Computed values

| Formula | Symmetry | experiment | Method | Result |
|---|---|---|---|---|
| TiPt | Cmcm | TiPt (Pm-3m): volume = 16.26 Å³/atom (diffraction) | DFT (PBE) | mean atomic volume 16.1 Å^3/atom |
| polar HfO2 with an O3c vacancy next to Sn (Δμ(O) = −2 eV) | - | - | VASP (HSE06 single points, Freysoldt) | thermal trap depth (1st electron) 3.30 eV; vertical excitation energy of the first trapped electron to the conduction band edge 4.88 eV; effective Hubbard U of the defect -0.258 eV |